Simulation summary

tetragonal CeAu2Si2 [I4/mmm, no. 139] by PBEsol → spin polarisation near the Fermi level 71.67 %, largest spin moment on one atom 0.550 μB; vs measured: ordered moment = 1.29 μB (for Ce, 5 K, ordered moment of the A-type antiferromagnet)
tetragonal Ba2RuPbS6 [P4/mmm, no. 123], under 1 GPa pressure by HSE06 (remark: doubtful) → spin polarisation near the Fermi level -48.54 %
cubic NbCu7 [Fm-3m, no. 225], (001) in-plane biaxial strain of -1.6% by PBEsol → spin polarisation near the Fermi level 21.64 %
hexagonal FeCo4Pt [P6/mmm, no. 191] by r2SCAN+rVV10 → spin polarisation near the Fermi level -63.48 %, largest spin moment on one atom 3.048 μB
hexagonal Zr2CoAs2 [P63/mmc, no. 194] by r2SCAN (remark: doubtful) → spin polarisation near the Fermi level -39.30 %
tetragonal NbCo8 [I4/mmm, no. 139] by r2SCAN → spin polarisation near the Fermi level -57.33 %, largest spin moment on one atom 1.675 μB
K3NiO2 [P42/mnm] by PBEsol → spin polarisation near the Fermi level -98.17 %, largest spin moment on one atom 0.755 μB
cubic KReF6 [Fm-3m, no. 225], +3% [110] uniaxial strain, lateral dimensions fixed by WC → spin polarisation near the Fermi level 100 %, largest spin moment on one atom 1.378 μB